First-principles data

LiNbF₆ in P4₂/m, No. 84 by r2SCAN => formation energy from the elements -3.33 eV per atom
Pt6TlGe in I-42m by r2SCAN => formation energy from the elements -0.15 eV per atom
CrNpO₆ in P4₂/m, No. 84 by r2SCAN+U => formation energy from the elements -2.32 eV per atom
TiBr₂ in P-3m1, No. 164 by r2SCAN+rVV10 => formation energy from the elements -1.36 eV per atom [expt.: formation enthalpy = -407 kJ/mol, or -1.41 eV/atom (298 K)]
VGa₃ in C2/m, No. 12 by r2SCAN => formation energy from the elements -0.13 eV per atom
CuSbF₈ in Cmme, No. 67 by PBE => formation energy from the elements -1.84 eV per atom
K₂RuBr₆ in I4/mmm, No. 139 by r2SCAN => formation energy from the elements -1.14 eV per atom
KTl2CrCl6 in R-3 by r2SCAN => formation energy from the elements -1.55 eV per atom
RbAlF₄ in I-42m, No. 121 by PBE => formation energy from the elements -3.30 eV per atom
ZrCl in R-3m, No. 166 by rev-vdW-DF2 => formation energy from the elements -1.45 eV per atom [expt.: formation enthalpy = -63 kcal/mol, or -1.37 eV/atom (single crystal, 298.15 K)]
NaNiF₄ in C2, No. 5 by r2SCAN+U => formation energy from the elements -2.29 eV per atom
NaPrMn2O6 in Imm2 by r2SCAN => formation energy from the elements -2.44 eV per atom
LuWN₃ in Pmc2₁, No. 26 by r2SCAN+rVV10 => formation energy from the elements -1.23 eV per atom
LaOs2Al2 in I4/mmm by r2SCAN => formation energy from the elements -0.28 eV per atom
Sr₄O₂TeSe in P4mm, No. 99 by r2SCAN+rVV10 => formation energy from the elements -2.58 eV per atom
RuGa2 in Fddd by r2SCAN => formation energy from the elements -0.43 eV per atom [expt.: formation enthalpy = -123 kJ/mol (powder, high-temperature direct synthesis calorimetry)]